Task: estimate the GAM result for TiFe2Al in Fm-3m (remark: doubtful).
Answer: density of states within about 0.2 eV of the Fermi level 1.235 states/eV per atom, mean Fermi velocity 2.045 10⁵ m/s, spin polarisation near the Fermi level -54.51 % and largest spin moment on one atom 2.445 μB

Q: What does PET-MAD-S 1.6 (machine-learned potential) give for Li₂PbF₆ in P321, trigonal?
A: The bulk modulus is 43 GPa.

Task: estimate the r2SCAN-L result for NbRh2Zn in I4/mmm (+1.8% shear strain between [001] and [110]).
Answer: density of states within about 0.2 eV of the Fermi level 0.393 states/eV per atom, mean Fermi velocity 5.421 10⁵ m/s, energy relative to the unstrained cell 1.514 meV/atom and shear stress 1.823 GPa

Q: What does r2SCAN give for HgTe in F-43m, cubic (ε_biax = -1% in the (110) plane)?
A: The volume is 35 Å³/atom.
As measured, unstrained HgTe (F-43m) has a volume of 33.50 Å³/atom (diffraction).